Crystal; Space group; Case; Method; Remark; Result; experiment
layered hexagonal scandium nitride; -; -; PBE; doubtful; "average high-frequency dielectric constant 8.173; polarization-averaged long-wavelength refractive index 2.859"; ScN (Fm-3m): electronic permittivity 8.3 (film, spectroscopic ellipsometry), refractive index 2.46
α-cesium chloride; Pm-3m, cubic; +0.5% (001) biaxial strain; PBE; -; average high-frequency dielectric constant 2.726; unstrained CsCl (CsCl type, Pm-3m): electronic permittivity 2.6 (infrared reflectivity oscillator fit)
Y2ScInN4; I-4m2; -; PBE; doubtful; "average high-frequency dielectric constant 10.18; polarization-averaged long-wavelength refractive index 3.190"; -
tetragonal YSc2InN4; I-4m2, tetragonal; +1.5% (001) biaxial strain, out-of-plane dimension fixed; PBEsol; doubtful; "average high-frequency dielectric constant 10.60; polarization-averaged long-wavelength refractive index 3.256"; -
tetragonal WTeO6; P4/mmm, tetragonal; -; PBEsol; doubtful; "average high-frequency dielectric constant 5.590; polarization-averaged long-wavelength refractive index 2.364"; -
trigonal Cu2InGaO4; P-3m1, trigonal; -; PBEsol; doubtful; average high-frequency dielectric constant 5.723; -
trigonal InGaAlN3; P3m1, trigonal; -; LDA; -; "average high-frequency dielectric constant 8.126; polarization-averaged long-wavelength refractive index 2.851"; -
w-boron nitride; -; +3% [11-20] uniaxial strain; PBE; -; average high-frequency dielectric constant 4.624; unstrained BN (phase not stated): electronic permittivity 4.5
CdCl2; P-4m2; -; PBE+D2; -; "average high-frequency dielectric constant 3.214; polarization-averaged long-wavelength refractive index 1.793; Δn (n_e − n_o) -0.070"; CdCl2 (R-3m): refractive index 1.85 (at 589 nm, middle principal value)
chlorargyrite (silver chloride); -; relaxed from P21/m; PBE; -; "average high-frequency dielectric constant 4.947; polarization-averaged long-wavelength refractive index 2.224; Δn (n_e − n_o) 0.000"; electronic permittivity 4 (square of refractive index), refractive index 2.07 (printed as n_e)
rock-salt sodium bromide; -; -; PBEsol; -; "average high-frequency dielectric constant 2.942; polarization-averaged long-wavelength refractive index 1.715; Δn (n_e − n_o) 0.000"; electronic permittivity 2.59, refractive index 1.616 (at 2000 nm)
monoclinic MgScSe2I; P2/m, monoclinic; -; PBEsol; doubtful; "average high-frequency dielectric constant 8.178; polarization-averaged long-wavelength refractive index 2.860"; -
trigonal ordered In0.5Ga0.5S; P-3m1, trigonal; -; PBE+D3(BJ); doubtful; "average high-frequency dielectric constant 6.817; polarization-averaged long-wavelength refractive index 2.611"; -
trigonal GaAlPAs; P3m1, trigonal; +1% (0001) biaxial strain; PBEsol; doubtful; "average high-frequency dielectric constant 10.61; polarization-averaged long-wavelength refractive index 3.257"; -
K5AgS3; P-62m; -1.5% biaxial strain in the (0001) plane; PBEsol; doubtful; "average high-frequency dielectric constant 4.012; polarization-averaged long-wavelength refractive index 2.003"; -
4H-silicon carbide; -; P63mc configuration 1 prior to optimization; r2SCAN; -; "average high-frequency dielectric constant 6.616; polarization-averaged long-wavelength refractive index 2.572; Δn (n_e − n_o) 0.050"; "electronic permittivity 6.78 (4-layer polytype, along c, fit to measured refractive indices), refractive index 2.7 (4H, 298 K); SiC (4-layer polytype, P63mc): size of the birefringence 0.0543 (doped, at 584 nm, interference fringes in a prism)"
wurtzite zinc selenide; P6_3mc, hexagonal; +1.5% (0001) biaxial strain; PBEsol; doubtful; "average high-frequency dielectric constant 7.297; polarization-averaged long-wavelength refractive index 2.701"; "unstrained ZnSe (F-43m): refractive index 2.62 (average index, visible); unstrained ZnSe (cubic, F-43m): electronic permittivity 5.9"
hexagonal cadmium sulphide; P6_3/mmc, hexagonal; +1% [11-20] uniaxial strain; PBEsol; doubtful; "average high-frequency dielectric constant 9.912; polarization-averaged long-wavelength refractive index 3.148"; "unstrained CdS (P63mc): refractive index 2.5 (average index); unstrained CdS (wurtzite, P63mc): electronic permittivity 5.2 (298 K)"
β-NaS; P63/mmc; -; PBEsol; doubtful; "average high-frequency dielectric constant 4.322; polarization-averaged long-wavelength refractive index 2.079"; -
cubic zinc sulphide; -; pressure: 6 GPa; PBE; -; average high-frequency dielectric constant 5.890; ZnS (F-43m) at ambient pressure: electronic permittivity 5.13
cubic B4P3N; P-43m, cubic; -; PBE; doubtful; "average high-frequency dielectric constant 9.081; polarization-averaged long-wavelength refractive index 3.014"; -
GaAl3O6; R-3; -; r²SCAN+D3(BJ); -; "average high-frequency dielectric constant 3.155; polarization-averaged long-wavelength refractive index 1.776; Δn (n_e − n_o) -0.073"; -
Al4PAs2Sb; Pmm2; +1.6% uniaxial strain along [100]; PBEsol; doubtful; average high-frequency dielectric constant 10.17; -
SnPtS4; P2/m; -; PBE+D3(BJ); doubtful; "average high-frequency dielectric constant 12.32; polarization-averaged long-wavelength refractive index 3.511"; -
zinc-blende magnesium sulfide; -; -; PBEsol; -; "average high-frequency dielectric constant 4.119; polarization-averaged long-wavelength refractive index 2.030; Δn (n_e − n_o) 0.000"; "MgS (Fm-3m): refractive index 2.268 (at 589 nm, 298 K); MgS (rock-salt, Fm-3m): electronic permittivity 5.11"
rock-salt thallium(I) bromide; -; -; PBEsol; -; "average high-frequency dielectric constant 5.427; polarization-averaged long-wavelength refractive index 2.330; Δn (n_e − n_o) 0.000"; "TlBr (CsCl type, Pm-3m): refractive index 2.384 (at 650 nm); TlBr (Pm-3m): electronic permittivity 5.34 (290 K)"
tetragonal ordered Hf0.25Zr0.75S2; P-4m2, tetragonal; -; PBE; doubtful; "average high-frequency dielectric constant 13.34; polarization-averaged long-wavelength refractive index 3.653"; -
CdGa2S4; Fd-3m; on the lattice of CdIn2S4; PBEsol; doubtful; "average high-frequency dielectric constant 9.460; polarization-averaged long-wavelength refractive index 3.076"; "unstrained CdGa2S4 (I-4): refractive index 2.3 (in the basal plane); unstrained CdGa2S4 (I-4): electronic permittivity 6.2 (along c, 300 K)"
rhombohedral gallium phosphide; R-3m, rhombohedral; -1.6% (10-10) biaxial strain; PBE; doubtful; "average high-frequency dielectric constant 12.36; polarization-averaged long-wavelength refractive index 3.516"; unstrained GaP (F-43m): electronic permittivity 9.08, refractive index 3.31 (typical value)
Sn3S2Se4; R3; at 1.5 GPa; PBE+D3(BJ); doubtful; "average high-frequency dielectric constant 12.64; polarization-averaged long-wavelength refractive index 3.556"; -
hexagonal tin dioxide; P6_3mc, hexagonal; +1.5% (0001) biaxial strain; PBE+D3(BJ); doubtful; average high-frequency dielectric constant 4.482; unstrained SnO2 (rutile, P42/mnm): electronic permittivity 3.9
MgO; Fm-3m; +3% biaxial strain in the (111) plane; PBE; -; "average high-frequency dielectric constant 3.314; polarization-averaged long-wavelength refractive index 1.821; Δn (n_e − n_o) -0.017"; "unstrained MgO (Fm-3m): refractive index 1.736 (visible spectrum); unstrained MgO (rocksalt, Fm-3m): electronic permittivity 2.94"